Compound	Space group	Case	Method	Remark	Result	lab value
monoclinic ZrSSe	C2/m	+1.5% axial strain in the [010] direction	PBE+D3(BJ)	-	volume per atom 23.4 A^3/atom	-
tetragonal ordered Hf0.4Zr0.6N	I4/mmm	-	PBE	-	calculated energy band gap 0.00 eV	-
orthorhombic CdHgPCl	Pmm2	+2.4% (010) biaxial strain	PBE+D3(BJ)	without LO-TO splitting	maximum zone-center phonon frequency (no LO-TO splitting) 371 cm-1	-
Li2NaAs	Fm-3m	-	LDA	-	m_h* (harmonic average over directions) 0.277 m_e; Voigt–Reuss–Hill shear modulus 30.51 GPa; Hill Young's modulus E_H 72.86 GPa; c11 70.90 GPa; c12 24.07 GPa	-
tetragonal barium titanate	P4mm	keeping the PbTiO3 lattice	PET-MAD-S 1.6 (machine-learned potential)	without LO-TO splitting	maximum zone-center phonon frequency (no LO-TO splitting) 627 cm-1	unstrained BaTiO3 (P4mm): highest zone-centre phonon = 515 cm⁻¹ (single crystal, Raman)
orthorhombic ordered Ta0.5Nb0.5N	Imm2	-	PBE	-	m_h* (harmonic average over directions) 0.176 m_e; Voigt–Reuss–Hill shear modulus 243.2 GPa; Hill Young's modulus E_H 584.0 GPa; Poisson's ratio (Hill) 0.201; longitudinal sound velocity v_l (polycrystalline) 7.528 km s⁻¹	-
Fe2GaN	P21	+1% biaxial strain in the (010) plane	PBEsol	-	D(E) averaged from about 0.2 eV below to about 0.2 eV above E_F 0.639 states/eV per atom; spin polarization ratio near the Fermi energy -55.75 %; maximum local spin moment 1.647 μB; energy relative to the unstrained structure 1.712 meV atom⁻¹; direction-averaged in-plane stress σ_ip (positive for tension) 2.651 GPa	-
monoclinic ordered LiIn0.5Ga0.5O2	P2/m	-	PBEsol	-	D_calc 5.504 g/cm3; average nearest-neighbor distance 2.086 angstrom; cell length a 5.215 angstrom; b 3.046 angstrom; unit-cell edge length c 5.305 angstrom; β angle of the conventional unit cell 110.1 °	-
cubic hafnium carbide	Fm-3m	keeping the TiC lattice	SCAN	-	D(E) averaged from about 0.2 eV below to about 0.2 eV above E_F 0.115 states/eV per atom	-
rhombohedral ordered AgTa0.5Nb0.5O3	R3	-	PBE0@PBE	-	calculated direct band gap 4.752 eV	-
Sn7ZnSe8	Cm	-	PBE	doubtful: it includes the strain energy of another functional's geometry	formation energy per atom -0.39 eV atom⁻¹	-
SiGe5N8	Pm	+3% biaxial strain in the (001) plane	PBE	-	direction-averaged in-plane stress σ_ip (positive for tension) 9.615 GPa	-
trigonal copper scandium gallium oxide Cu2ScGaO4	P-3m1	-	r2SCAN	-	volume per atom 11.8 A^3/atom	-
PtPd2NiGe4	Pm	-1.5% biaxial strain in the (001) plane	PET-OMAD-S (machine-learned potential)	-	volume per atom 15.1 A^3/atom	-
tetragonal MgLa2GeO6	P4/mmm	-	PBE0@PBE	-	calculated direct band gap 5.606 eV	-
trigonal intermetallic Co2PdPtNi2	P3m1	+1.6% axial strain in the [0001] direction	EAM (force field)	-	volume per atom 12.5 A^3/atom	-
NbW2Mo2	Fmmm	+1% uniaxial strain along [100]	PBE	-	volume per atom 16.4 A^3/atom	-
hexagonal ordered In0.75Al0.25	P-6m2	-	PBE	-	formation energy per atom 0.11 eV atom⁻¹	-
GeSb2S4	I-4m2	-	LAK	doubtful: it includes the strain energy of another functional's geometry	formation energy per atom -0.07 eV atom⁻¹	-
monoclinic ordered PbS0.25Se0.5Te0.25	Cm	-	PET-OMat-S (machine-learned potential)	-	volume per atom 30.5 A^3/atom	-
orthorhombic ordered In0.25Al0.75P0.5As0.5	Fmm2	-	PET-OMat-S (machine-learned potential)	-	energy relative to the ordered Pmm2 structure -5.796 meV atom⁻¹	-
TaBGe2	P3m1	-	LDA	-	formation energy per atom 0.28 eV atom⁻¹	-
tetragonal mercury zinc tin phosphide HgZn2Sn3P6	P-4m2	under biaxial strain of +3% in the (001) plane, other dimensions fixed	HSE06	-	calculated energy band gap 0.46 eV	-
AgBiNCl	R3m	at 1.5 GPa	rev-vdW-DF2	-	calculated direct band gap 1.356 eV	-
tetragonal gold copper antimonide AuCuSb	P4/nmm	-	MACE-MPA-0 (machine-learned potential)	doubtful: it relaxed to a cell whose proportions differ from the given one's by over 8%	bulk modulus K 74 GPa	-
orthorhombic titanium aluminide	Cmcm	keeping the HfAl lattice	PBE	-	D(E) averaged from about 0.2 eV below to about 0.2 eV above E_F 0.906 states/eV per atom; Fermi velocity averaged over the Fermi surface 3.110 10⁵ m/s	-
Ca3Ag3P2Bi	P-6	-	PET-OMat-S (machine-learned potential)	-	formation energy per atom -0.65 eV atom⁻¹	-
isoferroplatinum (Pt3Fe)	-	-	r2SCAN	not the ground state	D(E) averaged from about 0.2 eV below to about 0.2 eV above E_F 0.741 states/eV per atom; Fermi velocity averaged over the Fermi surface 4.270 10⁵ m/s; spin polarization ratio near the Fermi energy -23.90 %; maximum local spin moment 3.511 μB	ordered moment = 3.3 μB (Cu3Au type, for Fe, atomically ordered, neutron diffraction)
L21 ZrCu2Al	-	-	PBEsol	-	cell length a 6.175 angstrom; D_calc 6.919 g/cm3; average nearest-neighbor distance 2.674 angstrom	a = 6.216 Å
Sc2GaN3	Immm	-	PET-OMat-S (machine-learned potential)	without LO-TO splitting	maximum zone-center phonon frequency (no LO-TO splitting) 582 cm-1	-
monoclinic Ti2GaSeS2	C2	+2.4% axial strain in the [010] direction	PBEsol	-	D(E) averaged from about 0.2 eV below to about 0.2 eV above E_F 0.662 states/eV per atom; energy relative to the unstrained structure 2.541 meV atom⁻¹; uniaxial stress σ (positive in tension) 2.128 GPa	-
WCrO4	Cmmm	-	PBEsol	doubtful: the cell's symmetry or starting geometry may have kept it from a lower structure	D(E) averaged from about 0.4 eV below to about 0.4 eV above E_F 0.195 states/eV per atom; maximum local spin moment 2.593 μB	-